Simulation summary

Task: estimate the DFT-r2SCAN result for a dilute In solute in Hf24InSi15 (Imm2) (remark: with the In on Hf).
Answer: dopant solution energy 0.61 eV, enthalpy of solution of the dopant at saturation 0.65 eV, change in supercell volume induced by a single dopant atom -0.6 Å3 and solute-vacancy binding energy 0.99 eV

Q: What does DFT-r2SCAN give for a pyrochlore Lu2Zr2O7(331) slab (remark: perhaps lowered by a distortion)?
A: The surface energy σ is 1.10 J/m2.

Task: estimate the r²SCAN+rVV10 result for SrBiS2F (P4/nmm, tetragonal).
Answer: formation enthalpy -2.03 eV per atom

Task: estimate the r²SCAN+U result for SmTiO3 (Pnma).
Answer: bulk modulus 188 GPa

Q: What does DFT-r2SCAN give for a Li2PdO3(131) slab (C2/m, monoclinic)?
A: The surface energy σ is 1.30 J/m2.

Task: estimate the r²SCAN+rVV10 result for NiGa2Te4 (P-3m1, trigonal).
Answer: energy cost of exfoliation per unit area (ΔE_exf) 16.6 meV Å⁻² and exfoliation energy without dispersion correction 3.23 meV Å⁻²

Task: estimate the DFT-PBEsol result for an YRh2Ge2(105) slab (I4/mmm, tetragonal).
Answer: work function Φ 4.04 eV

Q: What does DFT-HSE06 give for AgZn2AlTe4 (I-4, tetragonal)?
A: The calculated E_g (direct) is 1.90 eV and the calculated band gap with SOC is 1.64 eV.

Q: What does DFT-r2SCAN give for ordered VW0.5Mo0.5 (Fm-3m, cubic)?
A: The bulk modulus is 248 GPa.

Q: What does DD-r²SCANH with spin-orbit coupling give for CaLaGa3O7 (P2_1, monoclinic)?
A: The difference between the lowest direct and fundamental band gaps (E_dir − E_g) in DD-r2SCANH is 0.00 eV.

As measured, MoSeS (P3m1) has a band gap of 1.96 eV (film, 1 layer, 13 K, scanning tunnelling spectroscopy).
Q: What does G0W0@r²SCAN give for molybdenum sulfide selenide (P-3m1, trigonal)?
A: The calculated QP gap at the G0W0 level is 1.24 eV.

Q: What does DFT-r2SCAN give for the (211) surface of CaAu2Si (Pnma) (remark: perhaps lowered by a distortion)?
A: The surface energy σ is 0.78 J/m2.

Q: What does r²SCAN+rVV10 give for Cu3SiSe4 (I-42m, tetragonal)?
A: The D_calc is 5.48 g/cm^3, the decomposition energy (negative if stable) is -15 meV atom⁻¹, the E_coh per atom is 3.85 eV per atom and the total DOS at the Fermi energy is 0.66 per eV per atom.

Q: What does r²SCAN+rVV10 give for HfTeS (P3m1, trigonal)?
A: The bulk modulus is 33 GPa.

Task: estimate the DFT-r2SCAN result for Ba3Lu2O6 (Cmce, orthorhombic).
Answer: bulk modulus 95 GPa

Q: What does DFT-r2SCAN give for ScCl (Fm-3m) (no spin)?
A: The V/N is 17.7 Å³/atom.

Task: estimate the DFT-r2SCAN result for Nb2Ir6B (Fm-3m, cubic).
Answer: formation enthalpy -0.54 eV per atom

Task: estimate the the study of adsorption in HSE06 (starting from r²SCAN's structures) result for an Al2SiS(110) slab (I-42d, tetragonal).
Answer: E_ads of CO (HSE06) -0.48 eV

Q: What does DFT-HSE06 give for Ca3Ga3N5 (P-1, triclinic)?
A: The calculated E_g (direct) is 2.92 eV and the calculated band gap with SOC is 2.92 eV.

Task: estimate the DFT-r2SCAN result for the (110) surface of Sm3InC (Pm-3m).
Answer: work function Φ 2.25 eV

Q: What does DFT-r2SCAN give for a Ca2AuN(001) slab (Cmcm, orthorhombic)?
A: The surface energy σ is 0.67 J/m2.

Q: What does DFT-r2SCAN give for In2Ir2O7(OH) (P1, triclinic)?
A: The calculated band-gap energy is 0.00 eV.

Q: What does DFT-r2SCAN give for an YZr2Sn(010) slab (Cmcm, orthorhombic) (remark: on (010), C next to Y, H to Sn and Y)?
A: The DFT-r2SCAN reaction barrier for CH4 dissociation from the adsorbed molecular precursor is 1.46 eV, the kinetic barrier to dissociative adsorption of CH4 gas with the r2SCAN meta-GGA is 1.25 eV and the transition-state energy E_TS for dissociative adsorption of CH4 (r²SCAN) is 1.25 eV.

Task: estimate the DFT-r2SCAN result for ZrFe6Sn6 (P6/mmm, hexagonal).
Answer: magnetic moment 0.00 μB per atom

Q: What does DFT-r2SCAN give for Bi7Ga16ReS32 (I4)?
A: The D_calc is 4.58 g/cm^3, the decomposition energy (negative if stable) is 46 meV atom⁻¹ and the E_coh per atom is 3.59 eV per atom.

Q: What does DFT-r2SCAN give for MnGaF5 (C2/c, monoclinic)?
A: The shear modulus μ is 36 GPa and the elastic modulus (E) is 94 GPa.

Q: What does DFT-r2SCAN give for a neutral magnesium vacancy (V(Mg)) in clinopyroxene magnesium metagermanate (C2/c, monoclinic)?
A: The vacancy-induced change in total magnetic moment is 0.00 μB.

Task: estimate the DFT-r2SCAN result for a neutral nitrogen vacancy (V(N)) in Sc2TiN3 (P-3m1, trigonal).
Answer: vacancy-induced change in total magnetic moment 0.00 μB

Q: What does a hydrogen-like model (on r²SCAN's band mass) give for interstitial Mg in In3AlP4 (P-43m) (remark: a hydrogen-like estimate)?
A: The position of the defect's donor level below E_CBM is 0.02 eV and the depth ΔE of the deepest defect level from the closer of E_c and E_v is 0.06 eV.

Q: What does DFT-r2SCAN give for Rh3Ga (I4/mmm, tetragonal)?
A: The shear modulus μ is 98 GPa and the elastic modulus (E) is 260 GPa.

Task: estimate the DFT-r2SCAN result for a neutral silicon vacancy (V(Si)) in CsBiSiS4 (P2_1/c, monoclinic).
Answer: vacancy-induced change in total magnetic moment 0.00 μB

Task: estimate the DFT-r2SCAN result for Sc5S3 (Pnma, orthorhombic).
Answer: D_calc 3.71 g/cm^3, decomposition energy (negative if stable) 190 meV atom⁻¹, E_coh per atom 5.03 eV per atom and total DOS at the Fermi energy 0.54 per eV per atom